Calculated properties

Calculations on Si5C4Ge (space group I-4) (-1% biaxial strain in the (001) plane) with rev-vdW-DF2 yield a strain energy of 2.621 meV/atom and a mean in-plane stress σ$_∥$ (positive = tensile) of -3.486 GPa. Calculations on Li$_2$AgSn (space group Fm$\bar{3}$m) with WC+SOC yield a density of states N(E) averaged over approximately E$_F$ ± 0.2 eV of 0.291 states/eV per atom and a Fermi velocity averaged over the Fermi surface of 10.46 10⁵ m/s. Calculations on ordered GaAs$_{0.75}$P$_{0.25}$ (space group P$\bar{4}$3m) with PBE yield a Poisson's ratio (Hill) of 0.239, a Vickers hardness (empirical model) of 6.334 GPa, a polycrystalline P-wave velocity of 5.065 km/s, a polycrystalline transverse sound velocity of 2.966 km/s and a θ$_D$ from the mean sound velocity of 342.9 K. With MACE-MPA-0 (machine-learned potential), we obtain for Bi$_3$AlO$_6$ (space group R3) a volume of 15 Å³/atom. With PBE, we obtain for Co$_3$NiSiPb (space group P3m1) (-0.5% strain applied along the [0001] axis) a density of states N(E) averaged over approximately E$_F$ ± 0.2 eV of 1.186 states/eV per atom, a spin polarisation of the electronic states near the Fermi level of -46.43 % and a largest single-site spin moment (m$_{max}$) of 0.898 μB. Calculations on Ba$_2$SrTi$_2$SnO$_9$ (space group Cmmm) with MACE-MPA-0 (machine-learned potential) yield a formation energy per atom of -2.9 eV atom⁻¹. With HSE06, we obtain for wurtzite InP (space group P63mc) a theoretical smallest valence-to-conduction band gap at the same k-point of 1.091 eV. As measured, InP (P63mc) has a band gap of 1.42 eV (nanostructure, 300 K, photoluminescence). With r2SCAN+D3(BJ), we obtain for Zr3STe5 (space group P3m1) a volume of 29 Å³/atom. With PBE+D3(BJ), we obtain for Hg2PI (space group R3m) (-2.4% uniaxial strain along [11-20]) a strain energy of 1.786 meV/atom and a longitudinal stress in uniaxial tension (+) or compression (−) of -0.856 GPa. With PBEsol, we obtain for InAlAsSb (space group P3m1) (at 4 GPa) a unit cell dimension a of 4.206 Å, a length of lattice vector c of 27.96 Å, a ρ of 5.249 g/cm³, an average nearest-neighbor distance ⟨d$_{NN}$⟩ of 2.559 Å and an average nearest-neighbor distance at the 4-coordinate In site of 2.661 Å. With PBE, we obtain for HfV$_2$GeSi (space group Pbcm) a unit cell dimension a of 7.721 Å, a b lattice parameter of 7.698 Å and a length of lattice vector c of 5.171 Å. With PBE, we obtain for NiIr (space group Fd-3m) a volume of 13 Å³/atom. Calculations on PbSiCSn (space group R3m) with rev-vdW-DF2 yield a ρ of 7.385 g/cm³, an average nearest-neighbor distance ⟨d$_{NN}$⟩ of 2.397 Å, a unit cell dimension a of 3.314 Å, a length of lattice vector c of 51.92 Å and an average distance from the Pb site to its first coordination shell of 3.199 Å. Calculations on Fe$_2$Pt$_3$Ni$_3$ (space group P4mm) with PBE (remark: doubtful: it includes the strain energy of another functional's geometry) yield a formation energy per atom of -0.1 eV atom⁻¹. With PBEsol, we obtain for orthorhombic BaH$_2$ (+1.2% strain applied along the [100] axis) (remark: without LO-TO splitting) a highest phonon wavenumber at q = 0 (without LO–TO splitting) of 968 1/cm. With PBE+U, we obtain for mullite-type Bi$_2$Fe$_2$Ga$_2$O$_9$ a largest single-site spin moment (m$_{max}$) of 4.300 μB.